Computed values

At the r2SCAN level, an antimony-for-sulfur substitution (Sb_S) in tetragonal Al2SSe2 [I41md, tetragonal] (1/6 substitution) shows a computed largest gap near EF of 1.242 eV and a computed energy gap between occupied and unoccupied states of 1.047 eV.

At the PBEsol level, neutral antisite selenium on the sulfur sublattice (Se_S) (site 4 of 4) in rhombohedral ordered CdS0.5Se0.5 [R3m, rhombohedral] (48-atom simulation cell) shows a computed largest gap near EF of 0.553 eV and a computed energy gap between occupied and unoccupied states of 0.553 eV.

At the r2SCAN level, an isolated sheet of ordered W0.5Mo0.5Se0.5Te1.5 shows a computed largest gap near EF of 1.173 eV and a computed energy gap between occupied and unoccupied states of 1.173 eV.

At the SCAN+rVV10 level, monoclinic InAl2P2Sb [Cm, monoclinic] shows a computed largest gap near EF of 1.306 eV and a computed energy gap between occupied and unoccupied states of 1.306 eV.

According to HSE06, monoclinic Ag2ZnSnSTe3 [Cm, monoclinic] has a computed largest gap near EF of 0.461 eV and a computed energy gap between occupied and unoccupied states of 0.461 eV.

At the HISS level, a selenium-for-tellurium substitution (Se_Te) (next to 2 In, 1 La and 3 Sr) in monoclinic Sr2LaInTe4 [P2/m, monoclinic] (1/16 substitution) shows a computed largest gap near EF of 0.603 eV and a computed energy gap between occupied and unoccupied states of 0.603 eV.

When In0.75Ga0.25P (P63mc) is measured, the band gap is 1.6 eV (nanostructure, 10 K, photoluminescence assigned to band-to-band emission). According to DD-r2SCANH, a ruthenium-for-gallium substitution (Ru_Ga) in monoclinic ordered In0.75Ga0.25P [Pm, monoclinic] (1/4 substitution) has a computed largest gap near EF of 0.475 eV, a computed energy gap between occupied and unoccupied states of 0.475 eV, a total spin moment ms of the cell of 1 μB and a maximum local spin moment of 0.456 μB.

According to DD-r2SCANH, the neutral strontium vacancy (V_Sr) (10-fold site) in tetragonal Sr2OTe [P4/nmm, tetragonal] (32-atom simulation cell) has a computed largest gap near EF of 2.383 eV and a computed energy gap between occupied and unoccupied states of 2.383 eV.